DFT results

[r²SCAN+rVV10] ZrSn2PtS8 (space group P3m1): lattice parameter a = 3.632 Å, c lattice constant = 22.94 Å, ρ_calc = 4.943 g/cm3, mean nearest-neighbour (NN) spacing = 2.523 Å, shortest S–X distance (X in the first shell) = 2.408 Å, maximum distance from S to its first-shell neighbors = 2.564 Å
[LDA (VWN)] HfTiFe₃As₂ (space group R3m): theoretical E_gap = 0.6 eV
[r²SCAN-L] Li₂CaPbCl₆ (space group R3), under uniaxial strain of +1.5% in the [0001] direction: electron effective mass = 1.23 m_e
[PET-OMAD-S (machine-learned potential)] LuGa₂Al₄P₇ (space group Imm2) (remark: without LO-TO splitting): highest-frequency Γ mode without LO–TO splitting = 461 cm⁻¹
[r²SCAN+D3(BJ)] CH₇F₅N₆O₂S (space group P1̄), pressurized to 3 GPa: lattice parameter a = 6.521 Å, cell length b = 7.198 Å, c lattice constant = 8.251 Å, ρ_calc = 2.369 g/cm3, mean nearest-neighbour (NN) spacing = 1.230 Å, shortest O–X distance (X in the first shell) = 1.242 Å
[GGA-PBEsol] Sr₂Pd₃CuBi₄ (space group P4̄m2), under uniaxial strain of -1.6% in the [100] direction: average volume per atom = 25 Å3/atom
[r²SCAN+D3(BJ)] Hf₂ReS₃Se₃ (space group Cm): mean Hf-site bond distance (CN = 6) = 2.583 Å
[GGA-PBEsol] CaFeNiSi₂ (space group I4̄m2): c44 = 89.66 GPa, polycrystalline Poisson's ratio ν (Hill average) = 0.224, polycrystalline longitudinal elastic wave velocity v_l = 6.981 km s⁻¹, speed of sound (shear waves, polycrystal) = 4.162 km s⁻¹, θ_D from elastic constants = 559.8 K
[GGA-PBEsol] ZrCoNiCu (space group Pmmm): K_0 = 183 GPa
[GGA-PBEsol] Hg₃Zn₅S₆Te₂ (space group P3m1): c44 = 19.06 GPa, polycrystalline Poisson's ratio ν (Hill average) = 0.341, polycrystalline longitudinal elastic wave velocity v_l = 3.860 km s⁻¹, speed of sound (shear waves, polycrystal) = 1.896 km s⁻¹, θ_D from elastic constants = 221.1 K
[HISS] Zr₃Co₃Zn₂Hg (space group Amm2), -3% (001) biaxial strain: magnetization M = 0.4 Bohr magnetons per atom
[r²SCAN] Na₅InF₈ (space group I4̄): threshold energy for strong absorption (10 per micrometer) = 6.447 eV, reflectance at 589 nm = 3.002 %, refractive index at a wavelength of 589 nm = 1.419, imaginary refractive index (589 nm) = 0.000, refractive index at a wavelength of 193 nm = 1.627, imaginary refractive index (193 nm) = 0.147
[HSE06] Hg₂Zn₃Se₄Te (space group R3m), pressurized to 6 GPa: theoretical E_gap = 0.8 eV
[GGA-PBEsol] NbAs (space group I4₁md), under uniaxial strain of -0.75% in the [110] direction: theoretical E_gap = 0.0 eV [experiment: unstrained NbAs (I41md): band gap 0 eV (a metal, no gap)]
[GGA-PBEsol] Ru₃Ir (space group P3m1), -1.2% (0001) biaxial strain: average volume per atom = 13 Å3/atom
[HSE06] AgBiOSe (space group P4/nmm): theoretical lowest direct bandgap = 1.333 eV
[rSCAN] InGa₃NSb₃ (space group P3m1) (remark: doubtful: it includes the strain energy of another functional's geometry): enthalpy of formation = 0.1 eV per atom
[PBEsol+DMFT] RhCoNi₂Pt₂ (space group Cm): max. long-lived d moment (PM state) = 1.428 Bohr magnetons, largest unscreened (instantaneous) d-shell local moment = 1.849 Bohr magnetons, quasiparticle mass enhancement = 2.289
[MACE-MPA-0 (machine-learned potential)] Sc₂FeAlC (space group P4/mmm): c44 = 70.95 GPa, polycrystalline Poisson's ratio ν (Hill average) = 0.231, polycrystalline longitudinal elastic wave velocity v_l = 6.996 km s⁻¹, speed of sound (shear waves, polycrystal) = 4.140 km s⁻¹, θ_D from elastic constants = 553.3 K
[r²SCAN-L] HfCuIn (space group P6̄2m), +0.5% (0001) biaxial strain: density of electronic states g(E) within roughly 0.2 eV on either side of the Fermi level = 0.358 states/eV per atom, E(ε) − E(0) = 0.388 meV/atom, mean biaxial stress (tension positive) = 0.812 GPa
[HISS+SOC] Mg3NbAu4 (space group P4/mmm), -1% biaxial strain in the (001) plane: theoretical E_gap = 0.0 eV
[PET-MAD-S 1.6 (machine-learned potential)] Hf₆SnBi₂ (space group P6̄): energy measured from that of the P6̄2m ordering with an unlike-pair fraction of 50% = 24.62 meV/atom
[r²SCAN] Pb₂Hf₂ZrO₈ (space group C2/m), pressurized to 20 GPa: harmonic mean of the directional hole effective masses = 0.763 m_e, optical transition energy (median) = 7.998 eV
[LDA] TaVIr₂ (space group I4mm) (remark: doubtful: it includes the strain energy of another functional's geometry): enthalpy of formation = -0.5 eV per atom
[HSE06] BaBi₂Sc₂O₇ (space group R32): average volume per atom = 21 Å3/atom
[rev-vdW-DF2] TiHf₂S₅Se (space group Cm) (remark: doubtful): electron effective mass = 0.55 m_e
[GGA-PBEsol] VMn₂GaO₆ (space group R3), -1.6% (0001) biaxial strain: density of electronic states g(E) within roughly 0.2 eV on either side of the Fermi level = 0.426 states/eV per atom, spin polarisation near the Fermi level = 93.89 %, largest atomic spin magnetic moment = 3.475 Bohr magnetons, E(ε) − E(0) = 6.353 meV/atom, mean biaxial stress (tension positive) = -5.907 GPa
[GGA-PBEsol] Sc₅PdZn₄ (space group P4/mmm) (remark: without LO-TO splitting): highest-frequency Γ mode without LO–TO splitting = 249 cm⁻¹
[r²SCAN+SOC] TaTi2Se6 (space group C2/m), -1.2% biaxial strain in the (001) plane: density of electronic states g(E) within roughly 0.2 eV on either side of the Fermi level = 0.402 states/eV per atom
[r²SCAN] Si₄Ge₃Sn (space group Pmm2), +4.5% (010) biaxial strain (remark: doubtful: the gap is so narrow that the bands may be crossed or inverted): theoretical E_gap = 0.0 eV
[WC] ScRuC₂ (space group P4/nmm): enthalpy of formation = -0.1 eV per atom
[GW (G₀W₀@PBE)] MgZnO₂ (space group I4̄2d), +1.5% (001) biaxial strain: theoretical lowest direct bandgap = 3.717 eV [experiment: MgZnO2 (alloy, P63mc): band gap 4.5 eV (film)]